Calculated properties

MS2 run on PtTe (R-3m, rhombohedral) finished: sound velocity, longitudinal = 2.93 km/s, v_T = 1.55 km/s, θ_Debye = 178 K
PBE run on La3Se4 (I-43d) finished: sound velocity, longitudinal = 3.88 km/s, v_T = 1.94 km/s, θ_Debye = 216 K; vs expt.: Debye temperature = 195 K (calorimetric)
vdW-DF2 run on ferrite (elemental iron) finished: sound velocity, longitudinal = 5.66 km/s, v_T = 2.87 km/s, θ_Debye = 417 K; vs expt.: longitudinal speed of sound = 5900 m/s, or 5.9 km/s (298 K), transverse speed of sound = 3230 m/s (from measured elastic properties), Debye temperature = 470 K (compiled low-temperature limit)
LDA run on K3Mo10O30 (C2/m, monoclinic) finished: sound velocity, longitudinal = 4.98 km/s, v_T = 2.96 km/s, θ_Debye = 376 K; vs expt.: K0.30MoO3 (alloy, C2/m): Debye temperature = 320 K (calorimetric, low-temperature specific heat)